| Compound | Symmetry | Method | Average volume per atom [Å³/atom] | experiment |
|---|---|---|---|---|
| Pd2Si | P-62m | r²SCAN | 14.1 | volume 13.94 Å³/atom (diffraction) |
| chalcopyrite In₀.₅Ga₀.₅As | - | r2SCAN+rVV10 | 25.1 | - |
| V11Ge8 | Pnma | r²SCAN | 14.1 | - |
| BaMg₂Si₂O₇ | C2/c | r²SCAN | 13.2 | volume 13.19 Å³/atom (diffraction) |